DFT results

Formula, Space group, Case, expt., Method, Volume [Å³/atom]
Fe, Fm-3m, -, volume = 11.58 Å³/atom (diffraction), EAM (force field), 11.7
Cd3 Mg3 S4 Se2, No. 156, -3% biaxial strain in the (0001) plane, -, PET-OMat-S (machine-learned potential), 25.0
C8H12Cl4N4O2V2, P-1, at 0.5 GPa, "C8H12Cl4N4O2V2 (P-1) at ambient pressure: volume = 13.76 Å³/atom (120 K, diffraction)", rVV10, 12.4
monoclinic CaC₂-II, -, -, CaC2 (P-1): volume = 16.32 Å³/atom (diffraction), HSE12s, 16.1
Zr3Pd4In2, P-3m1, at 9 GPa, -, HISS, 17.2
Ag1 Cu1 P1 S4, No. 82, +0.75% biaxial strain in the (001) plane, -, GGA-PBEsol, 20.9
Al4 Nb1 Ni2 Ti1, No. 25, -, -, PET-OMat-S (machine-learned potential), 14.6
TiFeCoSi, P4222, -, -, GGA-PBEsol, 11.4